HSE06 gives In5As3P2 (space group Imm2) a calculated direct gap E_g^dir of 0.71 eV and a calculated band-gap energy (incl. SOC) of 0.63 eV. Experimentally, In5As3P2 (alloy, F-43m) has a band gap of 0.79 eV (film, 77 K, photoluminescence).
HSE06 predicts that the copper niobium oxide CuNbO4 (space group P2/c, monoclinic) has a calculated direct gap E_g^dir of 1.50 eV.
HSE06 gives magnesium orthotitanate (space group Imma, orthorhombic) a calculated direct gap E_g^dir of 5.23 eV, a D_calc of 3.57 g/cm³ and an E_hull (compound itself excluded from the hull) of 25 meV/atom. Experimentally, Mg2TiO4 (cubic, Fd-3m) has a density of 3520 kg/m³.
r2SCAN+U predicts that the bismuth magnesium oxide Bi2Mg8O11 (space group P2_1, monoclinic) has a calculated direct gap E_g^dir of 1.79 eV.
HSE06 predicts that α-cesium molybdate has a calculated direct gap E_g^dir of 6.17 eV and a calculated band-gap energy (incl. SOC) of 6.17 eV.
HSE06 predicts that delafossite CuGaO2 (space group R-3m) has a calculated direct gap E_g^dir of 3.80 eV, a calculated band-gap energy (incl. SOC) of 2.42 eV, a D_calc of 6.25 g/cm³ and an E_hull (compound itself excluded from the hull) of -20 meV/atom. Experiment gives it a band gap of 2.55 eV (powder, optical absorption) and a density of 6.034 g/cm³ (X-ray). Experiment gives CuGaO2 (Pna21) an optical gap of 1.47 eV (at an unstated temperature, by diffuse reflectance, on a powder).
r2SCAN gives the calcium zinc molybdenum oxide CaZnMoO5 (space group C2/m, monoclinic) a calculated direct gap E_g^dir of 3.01 eV.
HSE06 predicts that K2 Mg6 Na1 O12 Rb1 Sn2 (space group C2/m, monoclinic) has a calculated direct gap E_g^dir of 4.66 eV.
HSE06 predicts that Ca3 Ga2 O12 Te2 (space group I4_1/acd, tetragonal) has a calculated direct gap E_g^dir of 4.23 eV.
HSE06 gives rubidium iodide (space group Cmcm, orthorhombic) a calculated direct gap E_g^dir of 4.79 eV. Experiment gives RbI (rocksalt, Fm-3m) a band gap of 6.1 eV.
HSE06 gives InAlCl4 (space group I41/a) a calculated direct gap E_g^dir of 4.98 eV and a calculated band-gap energy (incl. SOC) of 4.87 eV.
HSE06 gives the copper hafnium telluride Cu4HfTe4 (space group I-42m, tetragonal) a calculated direct gap E_g^dir of 2.25 eV.